Calculations on AgPb(SeO$_3$)$_2$ (#15) with r2SCAN meta-GGA yield an average volume per atom of 16.4 Å³/atom. With r2SCAN+U, we obtain for Li$_5$VO$_4$ (#2) an average volume per atom of 8.2 Å³/atom. With r2SCAN meta-GGA, we obtain for YIr$_2$B (#180) an average volume per atom of 15.7 Å³/atom. Calculations on BaMnIrO$_6$ (#149) with r2SCAN+U yield an average volume per atom of 14.5 Å³/atom. Calculations on Y$_2$MgNi$_9$ (#160) with r2SCAN meta-GGA yield an average volume per atom of 13.6 Å³/atom. With r2SCAN meta-GGA, we obtain for AcMg$_2$Au (#63) an average volume per atom of 26.3 Å³/atom. Calculations on Ca$_2$NiIrO$_6$ (#12) with r2SCAN+U yield an average volume per atom of 11.4 Å³/atom. With r2SCAN meta-GGA, we obtain for Ru3Rh (P-6m2) an average volume per atom of 13.6 Å³/atom. Calculations on HoCrO4 (I41/a) with r2SCAN+U yield an average volume per atom of 11.5 Å³/atom. As measured, it has a volume of 11.74 Å³/atom (diffraction). With r2SCAN meta-GGA, we obtain for CuInV$_4$S$_8$ (#119) an average volume per atom of 18.4 Å³/atom. Calculations on SbCl$_4$F (#82) with r2SCAN+rVV10 yield an average volume per atom of 26.4 Å³/atom. With r2SCAN+U, we obtain for CaCo2O4 (Cmcm) an average volume per atom of 10.4 Å³/atom.